[CHGNet 0.3.0 (machine-learned potential)] Ga₂AlP₃ (space group Cm, No. 8), under 1 GPa: volume per atom = 20.6 Å³/atom
[PBEsol] Ni₄In (space group Imma, No. 74): volume per atom = 12.2 Å³/atom
[r²SCAN] Au7In2Ga2 (space group C2/m) (remark: doubtful: it relaxed to a cell whose proportions differ from the given one's by over 8%): volume per atom = 20.0 Å³/atom
[r2SCAN+rVV10] Y₂Cu₄Pb₅ (space group I4/mmm, No. 139): volume per atom = 22.2 Å³/atom
[PET-OMAD-S (machine-learned potential)] Cu₂Ga₂Se₂TeS (space group P1, No. 1): volume per atom = 21.9 Å³/atom
[PBEsol] B2AsP (space group P-4m2): volume per atom = 12.6 Å³/atom
[MS1] Zn₂SnSe₄ (space group I4̄2m, No. 121): volume per atom = 26.1 Å³/atom
[r²SCAN] LaAg₂Sn₂ (space group I4/mmm, No. 139): volume per atom = 24.7 Å³/atom
[PET-OMat-S (machine-learned potential)] AlCoSe3 (space group Cmc21): volume per atom = 18.9 Å³/atom
[r²SCAN] InPSTe₂ (space group Imm2, No. 44), under 1 GPa: volume per atom = 26.5 Å³/atom
[LDA] MgS₂ (space group Pa3̄, No. 205): volume per atom = 18.3 Å³/atom
[r²SCAN] A15 Nb3Ge (space group Pm-3n), -1% biaxial strain in the (111) plane: volume per atom = 16.9 Å³/atom; vs observed: unstrained Nb3Ge (Pm-3n): volume 17.25 Å³/atom (diffraction)
[r²SCAN] Nb₂MoWO₁₀ (space group P4̄m2, No. 115): volume per atom = 14.1 Å³/atom
[SOGGA11] Ag8Pb (space group I4/mmm): volume per atom = 19.7 Å³/atom
[PET-MAD-S 1.6 (machine-learned potential)] InAlS₃ (space group P6₃/mmc, No. 194): volume per atom = 20.7 Å³/atom
[r²SCAN] TaZn₇ (space group Fm3̄m, No. 225), -1.5% strain applied along the [111] axis: volume per atom = 14.7 Å³/atom
[EAM (force field)] Mo₁₆AgAu (space group C2/m, No. 12), +1.6% strain applied along the [100] axis: volume per atom = 16.0 Å³/atom
[PET-OMAD-S (machine-learned potential)] SrCaAu2Ga2 (space group P-3m1), -3% uniaxial strain along [0001]: volume per atom = 22.2 Å³/atom
[HSE06] Ca₄Sn₃O₁₀ (space group I4/mmm, No. 139): volume per atom = 13.3 Å³/atom
[EAM (force field)] Co₂AgCu₂ (space group R3̄m, No. 166): volume per atom = 12.8 Å³/atom
[SG4] Sc3AlTe6 (space group R-3): volume per atom = 27.1 Å³/atom
[HSE06] RuGa (space group Immm): volume per atom = 14.1 Å³/atom; vs observed: RuGa (Pm-3m): volume 13.64 Å³/atom (diffraction)
[rev-vdW-DF2] Nb3TeCl7 (space group P3m1): volume per atom = 24.3 Å³/atom
[HSE06] La₂Ni₃MnPb₄ (space group P4̄m2, No. 115) (remark: not the ground state): volume per atom = 22.5 Å³/atom